Computed values

r2SCAN+D4 gives the silver cadmium gallium selenide AgCd$_2$GaSe$_4$ in Cm (remark: doubtful: the gap is so narrow that the bands may be crossed or inverted) a calculated smallest direct gap of 0.121 eV. In the lab, AgCd2GaSe4 (Pmn21) shows a band gap of 1.7 eV (293 K, optical absorption edge). optB88-vdW predicts that the Ag$_2$TeS$_2$Se (010) surface in Cmc2$_1$ (12.6 Å film) has a calculated smallest direct gap of 1.386 eV. HISS gives the Hg$_2$Cd$_3$S$_2$Te$_3$ (11$\bar{2}$0) surface in R3m (4.4 Å film) a calculated smallest direct gap of 2.700 eV. DFT-r2SCAN predicts that the Hg$_4$MgSeTe$_4$ (100) surface in Imm2 (4.6 Å film) has a calculated smallest direct gap of 1.597 eV.